Computed values

HSEsol run on B11 TiAg (P4/nmm) finished: cell volume per atom = 16.7 A^3/atom; vs experimental value: TiAg (P4/mmm): volume 17.17 Å³/atom (diffraction)
optB88-vdW run on Rb2Zn3(SeO3)4 (P21/c) finished: cell volume per atom = 17.3 A^3/atom; vs experimental value: volume 17.32 Å³/atom (293 K, diffraction)
DFT-r2SCAN run on A-type dicerium trioxide finished: cell volume per atom = 15.8 A^3/atom; vs experimental value: Ce2O3 (P321): volume 15.80 Å³/atom (diffraction)
HSEsol run on monoclinic gold monoselenide (#12) finished: cell volume per atom = 23.9 A^3/atom; vs experimental value: volume 23.02 Å³/atom (diffraction)
DFT-PBE run on rhombohedral NaInSe2 (#166) finished: calculated electronic band gap = 0.97 eV
rVV10 run on γ-lithium aluminium oxide finished: cell volume per atom = 10.7 A^3/atom; vs experimental value: volume 10.52 Å³/atom (diffraction)
r2SCAN0 run on rhombohedral YFe3 (#166) finished: enthalpy of formation = 0.03 eV/atom
DD-r2SCANH run on α-Al2O3 (R-3c), on the r2SCAN structure finished: calculated smallest direct gap = 10.18 eV; vs experimental value: band gap 9.0 eV (sapphire)
r2SCAN+D3 run on orthorhombic Ba8Sn4S15 (#29) finished: unit-cell parameter a = 28.725 Å, unit cell dimension b = 8.516 Å, cell parameter along the c axis = 25.436 Å
DFT-HSE06 run on NaCl-type thorium(IV) carbide finished: enthalpy of formation = -0.37 eV/atom; vs experimental value: formation enthalpy -29.6 kcal/mol (single crystal, 298 K)
PET-MAD (a learned potential that was trained on r2SCAN), at its own relaxed structure and not DFT's run on rock-salt hafnium(IV) carbide finished: enthalpy of formation = -1.07 eV/atom; vs experimental value: formation enthalpy -52.3 kcal/mol (298 K)
AM05 run on cubic strontium dinitrate (#205) finished: effective isotropic shear modulus μ = 11.3 GPa, polycrystalline Young's modulus E = 29.9 GPa, isotropic transverse contraction ratio = 0.326, c11 = 38.4 GPa, c12 = 23.8 GPa, c13 = 23.8 GPa; vs experimental value: shear modulus 13.8 GPa (298 K, Hill average of single-crystal elastic constants), Young's modulus 36 GPa (298 K, Hill average of single-crystal elastic constants), Poisson's ratio 0.347 (293 K, Hill average of single-crystal elastic constants), C11 42.55 GPa (cubic, single crystal, 293 K), C12 29.21 GPa (cubic, single crystal, 293 K)
optB86b-vdW run on filled skutterudite PrRu4P12 finished: compression modulus = 167 GPa; vs experimental value: bulk modulus 207 GPa (give or take 12, at room temperature, by x-ray diffraction under pressure, on a powder)
r2SCAN, at 300 K with vibrations run on β-gallium sesquioxide (#12) finished: cell volume per atom = 10.6 A^3/atom; vs experimental value: volume 10.44 Å³/atom (273 K, diffraction)
MS2 run on B1 calcium monoselenide finished: effective isotropic shear modulus μ = 35.8 GPa, polycrystalline Young's modulus E = 87.4 GPa, isotropic transverse contraction ratio = 0.220, c11 = 117 GPa, c12 = 19.4 GPa, c13 = 19.4 GPa
DFT-PBEsol run on huntite-type gadolinium ferroborate finished: local spin moment on Gd = 6.80 Bohr magnetons, local spin moment on Fe = 3.73 Bohr magnetons
HSEsol run on corundum-type V2O3 (R-3c) finished: effective isotropic shear modulus μ = 101 GPa, polycrystalline Young's modulus E = 266 GPa, isotropic transverse contraction ratio = 0.315, c11 = 366 GPa, c12 = 162 GPa, c13 = 183 GPa; vs experimental value: shear modulus 80.18 GPa (α-Al2O3 type (trigonal), single crystal, 273 K, Hill average, ultrasonic pulse), Poisson's ratio 0.294 (α-Al2O3 type (trigonal), single crystal, 298 K, Hill average, ultrasonic pulse), C11 216 GPa (trigonal, single crystal, 293 K, ultrasonic), C12 71.5 GPa (high-temperature metallic phase, 298 K), C13 150 GPa (high-temperature metallic phase, 273 K)
PBE+D3 run on C14 GdRu2 finished: unit-cell parameter a = 5.229 Å, cell parameter along the c axis = 8.867 Å; vs experimental value: a = 5.271, c = 8.904 Å (MgZn2 type)
rVV10 run on B33 ZrNi (#63) finished: enthalpy of formation = -0.47 eV/atom; vs experimental value: formation enthalpy -101 kJ/mol (give or take 0.016, by direct synthesis calorimetry)
B3LYP run on chalcopyrite magnesium silicon diphosphide finished: enthalpy of formation = -0.59 eV/atom
DFT-PBEsol run on tetragonal Th3Si2 (#127) finished: magnetic moment per atom = 0.00 μ_B/atom
DFT-HSE06 run on tetragonal cadmium silicon diphosphide (#122), with r2SCAN cell and atomic positions finished: calculated electronic band gap = 2.00 eV; vs experimental value: band gap 2.2 eV
r2SCAN+rVV10 run on orthorhombic Ba2BiInSe5 (#36) finished: energy required to separate the solid into free neutral atoms = 4.03 eV/atom
r2SCAN+rVV10 run on rhombohedral sodium indate (#166) finished: energy required to separate the solid into free neutral atoms = 4.30 eV/atom
RPBE run on Fe2P (P-62m) finished: c33 = 297 GPa, c44 = 101 GPa, c66 = 96.3 GPa
BLYP run on CrB-type nickel monoboride finished: unit-cell parameter a = 3.050 Å, unit cell dimension b = 7.386 Å, cell parameter along the c axis = 3.003 Å; vs experimental value: a = 2.925, b = 7.396, c = 2.966 Å (diffraction, on the paper's own axes)
BLYP run on skutterudite LaRu4P12 finished: magnetic moment per atom = 0.00 μ_B/atom
r2SCANh run on alpha-elemental tin (remark: the same as without the splitting, since it has no polar mode) finished: frequency of the highest optical mode at Γ with LO–TO splitting = 195 cm-1; vs experimental value: zone-centre LO phonon 6 THz (α, 90 K, inelastic neutron scattering)
HSE06+D3 run on LiBaB9O15 (R-3c) finished: calculated electronic band gap = 7.48 eV
B3LYP run on CoS2 (Pa-3) finished: calculated electronic band gap = 0.99 eV; vs experimental value: band gap 0 eV (a metal, no gap)
r2SCANh run on Sr3Cr2O8 (R-3m) finished: cell volume per atom = 13.8 A^3/atom; vs experimental value: volume 13.89 Å³/atom (diffraction)
DFT-PBEsol run on CsMnBr3 (P63/mmc) finished: c33 = 39.6 GPa, c44 = 3.9 GPa, c66 = 8.9 GPa; vs experimental value: C33 39.3 GPa (single crystal, 298 K, ultrasonic phase comparison), C44 2.9 GPa (single crystal, 298 K, ultrasonic phase comparison)